Computed values

* VK$_{2}$Cl$_{3}$F (space group Immm, orthorhombic): r2SCAN+D3(BJ)-ATM (remark: not the ground state) volume 23.0 Å³/atom
* InAgSTe (space group I2$_{1}$2$_{1}$2$_{1}$, orthorhombic): MACE-MPA-0+D3(BJ) (machine-learned potential) volume 28.5 Å³/atom
* Zn$_{6}$S$_{2}$TeSe$_{3}$ (space group P1, triclinic), uniaxial strain ε = -0.75% along [001]: MACE-MPA-0 (machine-learned potential) volume 23.3 Å³/atom
* intermetallic HfZr$_{4}$Ga (space group P4/mmm, tetragonal): PET-MAD-S 1.6 (machine-learned potential) volume 21.7 Å³/atom
* Bi$_{3}$Y$_{3}$La$_{3}$Te$_{2}$Se (space group Cm, monoclinic): PET-MAD-S 1.6 (machine-learned potential) volume 31.9 Å³/atom
* RbLi2SbBr6 (space group R-3), -0.8% biaxial strain in the (0001) plane: DFT (PBEsol) volume 33.1 Å³/atom
* PbSnZrBa$_{3}$O$_{9}$ (space group P3m1, trigonal): r2SCAN meta-GGA volume 14.9 Å³/atom
* Ba2ScSnO6 (space group Fm-3m): DFT (PBEsol) volume 14.2 Å³/atom
* HfZrO$_{4}$ (hafnium zirconium oxide) (space group P-4m2, tetragonal), 1:1 superlattice: rMS-RPBEl volume 11.4 Å³/atom
* 1T-HfSe$_{2}$ (space group P-3m1, trigonal), under an applied pressure of 2 GPa: SCAN+rVV10 volume 23.7 Å³/atom
* HfSn$_{2}$GeN$_{4}$ (space group Cm, monoclinic): HSE06 hybrid DFT volume 15.3 Å³/atom
* BaZnO$_{2}$ (barium zinc oxide) (space group Cmcm, orthorhombic), (010)-plane biaxial strain: +3%: PET-OMAD-S (machine-learned potential) volume 15.8 Å³/atom [measured: unstrained BaZnO2 (P3121): volume = 17.00 Å³/atom (diffraction)]
* intermetallic NbAuAl$_{2}$ (space group P4/mmm, tetragonal), (100)-plane biaxial strain: -2%: r2SCAN meta-GGA volume 15.8 Å³/atom
* B$_{4}$PAs$_{2}$Sb (space group R3m, rhombohedral): GFN1-xTB (tight binding) volume 13.6 Å³/atom
* intermetallic Ag$_{5}$PdSn$_{2}$ (space group I4/mmm, tetragonal): PET-OMAD-S (machine-learned potential) volume 17.7 Å³/atom
* In$_{5}$Al$_{3}$N$_{8}$ (indium aluminum nitride) (space group Cm, monoclinic): r2SCAN meta-GGA volume 13.5 Å³/atom
* BeCdGeS3O (space group P1), -2% biaxial strain in the (010) plane: DFT (PBEsol) volume 17.9 Å³/atom
* CsRbCaH$_{4}$ (cesium rubidium calcium hydride) (space group I4mm, tetragonal): PET-OMAD-S (machine-learned potential) volume 21.4 Å³/atom
* SnZrS$_{2}$Te$_{2}$ (space group P3m1, trigonal): HSE06+D3(BJ) volume 25.2 Å³/atom
* NiCo (space group Pm-3m): r2SCAN meta-GGA volume 11.0 Å³/atom
* MgAg$_{2}$GeS$_{2}$Te$_{2}$ (space group Fmm2, orthorhombic): r2SCAN meta-GGA volume 26.8 Å³/atom
* SrRuCdH$_{6}$ (strontium ruthenium cadmium hydride) (space group Cm, monoclinic): r2SCAN meta-GGA volume 11.2 Å³/atom
* Zn$_{6}$SeS$_{5}$ (space group P-62m, hexagonal): PET-OMat-S+D3(BJ) (machine-learned potential) volume 16.5 Å³/atom
* cubic CdO$_{2}$, (110)-plane biaxial strain: -3.6%: vdW-DF-C09 volume 12.2 Å³/atom